First-principles data

Experimentally, ScAg (Pm-3m) has a formation enthalpy of -52.5 kJ/mol. Within MS2, B2 ScAg [Pm-3m] is found to have a ΔE$_{f}$ of -0.3 eV per atom.
In experiments on HfAu (P4/nmm), a = 3.46 Å (TiCu type (B11)). HfAu [P4/nmm] was studied in revTPSS, where its length of lattice vector a equals 3.459 angstrom and its lattice parameter c equals 6.292 angstrom.
Within optB86b-vdW, α-TiPt is found to have a ΔE$_{f}$ of -0.9 eV per atom.
Measurements on Sb2S3 (Pnma) find a smallest direct gap of 1.72 eV (single crystal, optical absorption). stibnite Sb2S3 [Pnma] was studied in revPBE (remark: it relaxed far from the starting structure), where its theoretical E$_{g}$ (direct) equals 1.48 eV.
In experiments on BeO (P63mc), the band gap is 10.6 eV. wurtzite beryllium monoxide [P6$_{3}$mc] (using the r²SCAN-relaxed structure) was studied in G₀W₀@HSE06, where its theoretical E$_{g}$ (direct) equals 11.55 eV.
Experiment gives PbTiO3 (P4mm) a = 3.904, c = 4.151 Å (tetragonal). tetragonal perovskite lead(II) titanate was studied in r²SCAN0, where its length of lattice vector a equals 3.818 angstrom and its lattice parameter c equals 4.475 angstrom.
δ′-LiAl$_{3}$ [Pm-3m] was studied in HSEsol, where its ΔE$_{f}$ equals -0.1 eV per atom.
Experimentally, PbCl2 (Pnma) has a volume of 25.91 Å³/atom (diffraction). Within DFT (r2SCAN), cotunnite (plumbous chloride) [Pnma] is found to have a volume of 27 Å³/atom.
In experiments on EuSe (Fm-3m), the saturation moment per atom is 3.38 μB. Within optB88-vdW, rocksalt europium monoselenide [Fm-3m] is found to have a net magnetic moment μ of 3.5 Bohr magnetons per atom.
Within hybrid DFT (HSE06), 1T-zirconium(IV) selenide is found to have a ΔE$_{f}$ of -1.6 eV per atom.
As measured, CuSCN (Pbca) has a volume of 16.53 Å³/atom (diffraction). CuSCN [Pbca] was studied in OFR2, where its volume equals 16 Å³/atom.
Experiment gives CaMgSi2O6 (C2/c) a bulk modulus of 104.1 GPa (monoclinic clinopyroxene, single crystal, 300 K, single-crystal XRD in diamond anvil cell). diopside (CaMgSi2O6) [C2/c] was studied in vdW-DF3-opt2, where its incompressibility equals 113 GPa.
B2 ErAu was studied in RPBE, where its ΔE$_{f}$ equals -0.9 eV per atom.
β-pyrochlore KOs$_{2}$O$_{6}$ was studied in HSEsol, where its ΔE$_{f}$ equals -1.1 eV per atom.
As measured, CdS (P63mc) has an electronic permittivity of 5.23. Within DFT (r2SCAN), wurtzite cadmium monosulfide [P6$_{3}$mc] (using r2SCAN+D4 cell and atomic positions) is found to have an ion-clamped dielectric constant of 5.39.
Measurements on Sm2O3 (C2/m) find a = 14.16, b = 3.621, c = 8.84 Å (powder X-ray diffraction, on the paper's own axes). Within hybrid DFT (HSE06), monoclinic samarium sesquioxide is found to have a length of lattice vector a of 14.260 angstrom, a b-axis length of 3.604 angstrom, a lattice parameter c of 8.848 angstrom and a crystallographic angle β of 100.12 °.
Within DFT (r2SCAN), BaLa$_{2}$In$_{2}$S$_{7}$ [Pbam] is found to have a ΔE$_{f}$ of -1.8 eV per atom.
In the lab, RuGa2 (Fddd) shows a = 8.19, c = 8.712 Å (orthorhombic TiSi2 type, ceramic, powder XRD, on the paper's own axes). Within r²SCAN0, RuGa2 [Fddd] is found to have a length of lattice vector a of 4.690 angstrom, a b-axis length of 8.113 angstrom and a lattice parameter c of 8.633 angstrom.
Experiment gives ZnGa2S4 (I-4) a = 5.274, c = 10.44 Å (defect chalcopyrite, 298 K, structure assignment uncertain). defect chalcopyrite ZnGa2S4 [I-4] was studied in vdW-DF-cx, where its length of lattice vector a equals 5.264 angstrom and its lattice parameter c equals 10.352 angstrom.
Experimentally, Cd4As2Br3 (Pa-3) has a volume of 27.95 Å³/atom (150 K, diffraction). Within r²SCAN+rVV10, Cd$_{4}$As$_{2}$Br$_{3}$ [Pa-3] is found to have a volume of 28 Å³/atom.
In the lab, SmFeO3 (Pnma) shows a formation enthalpy of -1355 kJ/mol (298.15 K, solid-state electrochemical cells and DSC). orthorhombic perovskite samarium ferrite was studied in rev-vdW-DF2, where its ΔE$_{f}$ equals -2.6 eV per atom.
When YFe2 (Fd-3m) is measured, the ordered moment is 1.77 μB (cubic, for Fe, from net magnetization and neutron Y moment). C15 YFe$_{2}$ [Fd-3m] was studied in RPBE, where its local spin moment on Y equals 0.40 Bohr magnetons and its local spin moment on Fe equals 2.22 Bohr magnetons.
In experiments on Ag2MoO4 (Fd-3m), a = 9.26 Å (spinel). β-silver orthomolybdate was studied in revPBE, where its length of lattice vector a equals 9.579 angstrom.
Within AM05, Cs2PdSe8 [I41/acd] is found to have a volume of 35 Å³/atom.